GeBi₂Te₄ (No. 160) by rev-vdW-DF2 → formation energy per atom -0.18 eV per atom; vs experimental value: GeBi2Te4 (R-3m): formation enthalpy = -149.8 kJ/mol (298 K, EMF)
Al₄BSb₃As₂ (No. 8) by SevenNet-0 (machine-learned potential) → formation energy per atom -0.12 eV per atom
Mo₂TaNbO₈ (No. 35) by PBE → formation energy per atom -2.24 eV per atom
Mg₃PAs (No. 67) by PET-OMAD-S (machine-learned potential) → formation energy per atom -0.45 eV per atom
InAlAsBi (No. 160) by PET-OMAD-S (machine-learned potential) → formation energy per atom -0.07 eV per atom
Y₂GeI₂ (No. 166) by LDA (remark: doubtful: it includes the strain energy of another functional's geometry) → formation energy per atom -1.49 eV per atom
2H-WS₂, nanosheet, number of layers: 1 by SevenNet-0 (machine-learned potential) (remark: doubtful: it includes the strain energy of another functional's geometry) → formation energy per atom -0.89 eV per atom
β-AgAlO₂ by r2SCAN → formation energy per atom -2.15 eV per atom
ordered GaP₀.₂As₀.₈ (No. 160) by PBE (remark: doubtful: it includes the strain energy of another functional's geometry) → formation energy per atom -0.35 eV per atom
ScAlN2 (P4/mmm) by SCAN (remark: doubtful: it includes the strain energy of another functional's geometry) → formation energy per atom -1.67 eV per atom
ordered AlP₀.₆As₀.₄ (No. 160) by rSCAN (remark: doubtful: it includes the strain energy of another functional's geometry) → formation energy per atom -0.70 eV per atom
TiOBr (No. 59), nanosheet, number of layers: 1 by r2SCAN (remark: doubtful: it includes the strain energy of another functional's geometry) → formation energy per atom -2.40 eV per atom
LiI₃O₈ (No. 81) by PBE → formation energy per atom -0.56 eV per atom
AgGaO₂ (No. 156) by LDA → formation energy per atom -1.14 eV per atom
BaSrTi₂O₆ (No. 160) by SevenNet-0+D3(BJ) (machine-learned potential) → formation energy per atom -3.24 eV per atom
Sc₂TiRu₃ (No. 164) by PBEsol → formation energy per atom -0.57 eV per atom
Ti₂VMoSi₈ (No. 21) by r²SCAN+rVV10 → formation energy per atom -0.50 eV per atom
cubic CsPbCl₃ (No. 221) by PBE+D3(BJ) → formation energy per atom -1.65 eV per atom
Zr₃C₂ (No. 167) by PBEsol → formation energy per atom -0.69 eV per atom
PbSiGe₂ (No. 8) by r2SCAN (remark: doubtful: it includes the strain energy of another functional's geometry) → formation energy per atom 0.18 eV per atom
BaSrBiSb5 (P4/mmm) by r2SCAN (remark: doubtful: it includes the strain energy of another functional's geometry) → formation energy per atom -0.43 eV per atom
hafnon (HfSiO₄) by PBEsol → formation energy per atom -3.32 eV per atom; vs experimental value: formation enthalpy = -2050 kJ/mol (powder, 298 K, drop solution calorimetry)
RuFeCl6 (R3), sheet, 1 layer by PBE (remark: doubtful: it includes the strain energy of another functional's geometry) → formation energy per atom -0.73 eV per atom
Li₂Mg (No. 63) by PBEsol (remark: doubtful: it includes the strain energy of another functional's geometry) → formation energy per atom -0.04 eV per atom
γ-TaNO by SevenNet-l3i5 (machine-learned potential) → formation energy per atom -1.92 eV per atom
InTe (No. 225) by PBEsol → formation energy per atom -0.29 eV per atom; vs experimental value: InTe (I4/mcm): formation enthalpy = -17.2 kcal/mol (298 K)
AgIr₃ (No. 221) by PET-OMat-S (machine-learned potential) → formation energy per atom 0.46 eV per atom
In2SeS (R3m), sheet, 1 layer by rev-vdW-DF2 (remark: doubtful: it includes the strain energy of another functional's geometry) → formation energy per atom -0.48 eV per atom
InGaS2 (P63mc) by optB88-vdW (remark: doubtful: it includes the strain energy of another functional's geometry) → formation energy per atom -0.70 eV per atom
2H-MoTe₂, nanosheet, number of layers: 1 by PBE (remark: doubtful: it includes the strain energy of another functional's geometry) → formation energy per atom -0.28 eV per atom
Sb₃GaSe₂Te₄ (No. 8) by PET-OMat-S (machine-learned potential) (remark: doubtful: it includes the strain energy of another functional's geometry) → formation energy per atom -0.17 eV per atom
YSc₅N₆ (No. 12) by PW91 (remark: doubtful: it includes the strain energy of another functional's geometry) → formation energy per atom -1.89 eV per atom